Calculated properties

MACE-MPA-0 (machine-learned potential) predicts that hexagonal TiWTaN$_{3}$ in P$\bar{6}$2m has a formation energy of -0.90 eV per atom.

SevenNet-l3i5 (machine-learned potential) gives monoclinic SnSi$_{5}$Ge$_{6}$ in Cm a volume of 23.0 Å³ per atom.

PBEsol gives tetragonal IrTaBa$_{2}$O$_{6}$ in P4/mmm a volume of 13.3 Å³ per atom.

When unstrained LiBiO3 (Pccn) is measured, the optical gap is 1.7 eV (diffuse reflectance). HSE06@PBE predicts that rhombohedral LiBiO$_{3}$ (lithium bismuthate) in R$\bar{3}$ (cell parameters taken from LiNbO$_{3}$) has a calculated smallest direct gap of 3.017 eV.

PBEsol predicts that ScTaFe2 in Fm-3m (on the lattice of TiTaFe2) (remark: doubtful) has a density of states within about 0.2 eV of the Fermi level of 0.283 states/eV per atom.

In experiments on NaBiS2 (alloy, Fm-3m), the band gap is 1.4 eV (nanostructure, optical absorption). r2SCAN+D3(BJ) gives NaBiS2 in Fdd2 a calculated band gap of 1.51 eV.

SevenNet-0 (machine-learned potential) gives Al4AsSb3 in R3m a formation energy of -0.24 eV per atom.

r²SCAN predicts that hexagonal VN (vanadium(III) nitride) in P6$_{3}$/mmc (remark: doubtful: it includes the strain energy of another functional's geometry) has an energy relative to the WC type structure of 102.4 meV/atom.